DFT results

compound; space group; case; functional; remark; result; expt.
CrSBr; -; 2D slab, uniaxially strained in-plane by +1.2%, normal to a shortest lattice vector; DFT-PBE; -; "highest spin moment of any atom 2.927 μ_B; total energy per atom referenced to zero strain 1.156 meV/atom; σ_2D (uniaxial, tensile positive) 1.168 N/m"; -
Sn2CO2; -; sheet, +3% biaxial strain in its plane; DFT-r2SCAN; -; softest optical mode frequency at q = 0 (negative if unstable) 118.1 1/cm; -
tetragonal LaEuP2O8; #119; biaxial ε_∥ = +1%, (110) plane; PET-OMat-S (machine-learned potential); -; "total energy per atom referenced to zero strain 1.225 meV/atom; average in-plane stress (tensile positive) 1.420 GPa"; -
cubic NbRu2Ag; #225; -; DFT (LDA); -; atomic volume 14.9 Å3/atom; -
InAlN2; P3m1; +1% biaxial strain in the (11-20) plane; PET-OMat-S (machine-learned potential); -; atomic volume 13.4 Å3/atom; -
tetragonal ordered PbZr0.5Hf0.5O3; #99; -; PW91; -; computed E_g (direct) 2.455 eV; -
monoclinic CaZrMn4Si4; #12; -; DFT-PBEsol; -; "mass per unit volume 5.248 g/cc; average nearest-neighbor distance 2.425 angstrom; length of lattice vector a 10.88 angstrom; lattice constant b 3.816 angstrom; lattice constant c 7.517 angstrom; conventional-cell β 110.1 °"; -
B2 CoFe; #221; -; RPBE; -; atomic volume 11.9 Å3/atom; volume = 11.66 Å³/atom (diffraction)
Ba2TaSnO6; P4/mmm; -; DFT-PBE; doubtful; density of states within about 0.2 eV of the Fermi energy 0.103 states/eV per atom; -
Sr3Ti4Cr2O15; C2; -; DFT-r2SCAN; -; highest spin moment of any atom 2.120 μ_B; -
GeZr3O8; Amm2; -; PBE0@PBE; -; computed band gap 4.82 eV; -
trigonal WSSe; #164; -; GFN1-xTB (tight binding); without LO-TO splitting; maximum zone-center phonon frequency (no LO-TO splitting) 426 1/cm; WSSe (Janus 2H-type monolayer, P3m1): highest zone-centre phonon = 420 cm⁻¹ (monolayer, 298 K, Raman)